Computed values

Formula  Space group  Case  Functional  Volume per atom [Å^3/atom]  expt.
Cs2Pb2ClBr5  Fmm2  -2.4% biaxial strain in the (010) plane  r²SCAN  38  -
ZrNbWC$_{3}$  P3m1, trigonal  -  r²SCAN  11  -
MgScAlO4  R3m  at 8 GPa  PBEsol  10  -
Cd$_{2}$PbSSe$_{2}$  I$\bar{4}$m2, tetragonal  -  revPBE+D3(BJ)  31  -
FeBN$_{2}$  P$\bar{3}$m1, trigonal  at 8 GPa  rev-vdW-DF2  9  -
rock-salt HfN  Fm-3m  -  PBEsol  11  volume = 11.53 Å³/atom (diffraction)
Te  Pm$\bar{3}$m, cubic  -  r²SCAN+rVV10  32  Te (P3121): volume = 33.99 Å³/atom (diffraction)
Sr$_{2}$HfTiO$_{6}$  P4/mmm, tetragonal  +1% biaxial strain in the (001) plane  PET-OMAD-S (machine-learned potential)  13  -